In the lab, LaSi5 (C2/m) shows a band gap of 0 eV (a metal, no gap). HSE06 hybrid DFT predicts that LaSi₅ (C2/m) has a calculated electronic band gap of 0.00 eV.
r2SCAN meta-GGA gives Cd₂TiO₄ (P4₃22) a magnetization M of 0.00 Bohr magnetons per atom.
r2SCAN meta-GGA predicts that the (031) facet of HfVMo (Imma) has a work function Φ of 3.65 eV.
HSE06 hybrid DFT predicts that MgB2O4 (Pbcn) has a calculated electronic band gap of 7.04 eV.
r2SCAN+rVV10 predicts that Mg3SbN (Pm-3m) has a ΔHf of -0.78 eV per atom.
r2SCAN meta-GGA predicts that the (001) facet of KSb₂Se₄ (P1̄) has a γ_surf of 0.17 J/m2.
r2SCAN meta-GGA predicts that MnAl5 (P-62m) has a modulus of elasticity in shear of 57 GPa and a Young's modulus of 138 GPa.
As measured, POBr3 (Pnma) has a volume of 29.13 Å³/atom (diffraction). HSE06+D3 gives POBr₃ (Pnma) a volume of 27.3 Å³ per atom.
r2SCAN meta-GGA predicts that Ba₄Nb₃O₁₀ (I4/mmm) has a modulus of elasticity in shear of 74 GPa and a Young's modulus of 190 GPa.
Experimentally, LiNbO3 (R3c) has a bulk modulus of 112 GPa. r2SCAN meta-GGA predicts that trigonal LiNbO₃ has a bulk modulus of 117 GPa.
AFQMC on cohesion (against r2SCAN) predicts that hexagonal LiZnSb (P63mc) has a cohesive energy correction ΔE_coh from AFQMC of 0.02 eV per atom.
r2SCAN meta-GGA gives the (10-10) surface of Ti3VGa2N2 (P3m1) a γ_surf of 1.71 J/m2.